Calculated properties

| formula | space group | system | functional | remark | result | lab value |
|---|---|---|---|---|---|---|
| Zn₃SSeTe | #156 | (11-20) facet, 6.1-Å-thick slab | GGA-PBE | - | electron affinity χ 3.70 eV | - |
| TeSe | #5 | (100) facet, 22.3-Å-thick slab | HSE06@PBE | - | calculated band gap Eg 0.65 eV | bulk Se0.5Te0.5 (alloy, P3121): optical gap = 0.75 eV (approximate, nominal composition, optical absorption) |
| WReO₆ | #123 | neutral interstitial hydrogen atom (Hᵢ), 32-atom supercell, referenced to the pure elements | GGA-PBEsol | - | formation energy E_f 1.43 eV | - |
| CaCl2 | Fm-3m | (311) surface, 10.0 Å film | HSE06@PBE | - | electron affinity χ 2.35 eV | - |
| InAlPAs | #156 | (11-20) facet, 4.1-Å-thick slab | GGA-PBEsol | - | valence band maximum below the vacuum level 5.62 eV | - |
| molybdenum | #229 | (110) facet, 8.9-Å-thick slab | GGA-PBE | - | electronic DOS in a window of about ±0.2 eV centered on the Fermi energy 0.970 states/eV per atom | - |
| Ba₃Sr₂Ta₂Nb₂O₁₅ | #156 | neutral interstitial niobium (Nbᵢ), 24-atom supercell, referenced to the pure elements | GGA-PBE | doubtful: it includes the strain energy of another functional's geometry | formation energy E_f 2.66 eV | - |
| IrWO₅ | #38 | (010) facet, 5.9-Å-thick slab | GGA-PBEsol | - | γ_surf 0.97 J/m2 | - |
| CuInPI | #24 | neutral phosphorus-site vacancy (V_P), supercell of 32 atoms | GGA-PBEsol | - | mean radial shift ⟨Δr⟩ of the defect's first neighbours (negative if inward) -0.089 Å; max. displacement of host atoms 1.089 Å | - |
| lead monosulfide | - | free-standing 2D crystal | GGA-PBE | - | reciprocal of the direction-averaged inverse hole effective mass 0.308 m_e | - |
| In2Ga | Fmmm | (010) surface, 7.2 Å film | GGA-PBEsol | - | ⟨dNN⟩ 3.010 Å; z_max − z_min of the slab's atomic positions 4.998 Å; shortest interatomic contact 2.978 Å | - |
| Ga₂AlSb₃ | #20 | - | GGA-PBEsol | - | calculated minimum direct band gap 0.449 eV | - |
| MoSTe | #164 | free-standing 2D crystal, layer count 3 | HSE | - | calculated minimum direct band gap 1.884 eV | - |
| cubic diamond (carbon) | - | (111) facet, hydrogen-terminated film, 16.5 Å thick | LAK | doubtful: it includes the strain energy of another functional's geometry | E_surf with the bulk solid and H₂ molecules as reference states -1.185 J/m2 | - |
| Ga₅AlN₆ | #8 | neutral gallium-site vacancy (V_Ga) (site 4 of 5), supercell of 36 atoms | PBE+D3(BJ) | - | calculated width of the largest electronic gap close to EF 1.639 eV; calculated energy gap between occupied and unoccupied states 0.117 eV | - |
| CdZnSe2 | R3m | (11-20) surface, 8.4 Å film | revPBE+D3(BJ) | - | valence band maximum below the vacuum level 5.62 eV | - |
| BeCo₂Si | #225 | neutral beryllium-site vacancy (V_Be), 32-atom supercell, referenced to the pure elements | GGA-PBE | doubtful: it includes the strain energy of another functional's geometry | formation energy E_f 1.03 eV | - |
| ordered Zr₀.₅Ti₀.₅Si₂ | #22 | (110) facet, 4.3-Å-thick slab | GGA-PBE | doubtful: the cells may differ in a second way, such as a distortion that only some of them made, so their differences needn't come from the stated change | γ_surf 1.74 J/m2 | - |
| ThSc3As4 | Pm-3m | Sr substituting for Th, 1 in 4 | TPSS | - | electronic DOS in a window of about ±0.4 eV centered on the Fermi energy 0.211 states/eV per atom | - |
| ordered Mo₀.₅W₀.₅Se₂ | #187 | neutral interstitial selenium (Seᵢ), supercell of 24 atoms | HSE06@PBE | doubtful: the cells may differ in a second way, such as a distortion that only some of them made, so their differences needn't come from the stated change | calculated width of the largest electronic gap close to EF 0.802 eV; calculated energy gap between occupied and unoccupied states 0.802 eV | Mo0.5W0.5Se2 (monolayer, P63/mmc): optical gap = 1.57 eV (monolayer, 300 K, photoluminescence) |
| Sc₂CuAg | #225 | - | GGA-PBE | - | formation energy -0.27 eV atom⁻¹ | - |
| rock-salt TiC | Fm-3m | (001) surface, 12.9 Å film | MEAM (force field) | - | γ_surf 2.97 J/m2 | TiC (Fm-3m): mean surface energy = 1.19 J/m² (face) |
| CdZn3O4 | P3m1 | (11-20) surface, 5.0 Å film | PET-OMAD-S (machine-learned potential) | - | γ_surf 0.92 J/m2 | - |
| magnesium metasilicate | #12 | nitrogen dopant on an oxygen site (N_O) (site 2 of 3), 1 out of 18 | SevenNet-0+D3(BJ) (machine-learned potential) | - | energy of substitution 5.48 eV | - |
| ordered Ta₀.₇₅Nb₀.₂₅C | #47 | - | GGA-PBEsol | - | electronic DOS in a window of about ±0.4 eV centered on the Fermi energy 0.321 states/eV per atom | - |
| B₄N₃P | #8 | silicon dopant on a nitrogen site (Si_N) (site 2 of 3), 1 out of 12 | GGA-PBEsol | - | calculated width of the largest electronic gap close to EF 0.580 eV; calculated energy gap between occupied and unoccupied states 0.000 eV | - |
| Pd | Fm-3m | (111) surface, 17.9 Å film | RPBE | - | electron work function 5.07 eV | work function = 5.55 eV ((111) face) |
| Sb2SSeTe | R3m | sheet, 3 layers | r2SCAN+D3(BJ) | doubtful | electron affinity χ 4.45 eV | - |
| HfPN₃ | #38 | silicon dopant on a phosphorus site (Si_P), 1 out of 6 | r²SCAN | doubtful: the moment doesn't fit the electron count, so bands are partly filled on this k-mesh | M_tot per cell 0.617 Bohr magnetons; max. atomic spin moment ms 0.037 Bohr magnetons | - |
| CSi₂N₄ | #11 | - | r²SCAN | - | formation energy -0.52 eV atom⁻¹ | - |
| ordered AlSb₀.₅As₀.₅ | #115 | - | TPSS | - | volume per atom 26.4 A^3/atom | - |
| HfSnGe2Si2N8 | P1 | neutral Ge vacancy (site 1 of 2), 28-atom cell, from the pure elements | WC | doubtful: it includes the strain energy of another functional's geometry | formation energy E_f 5.99 eV | - |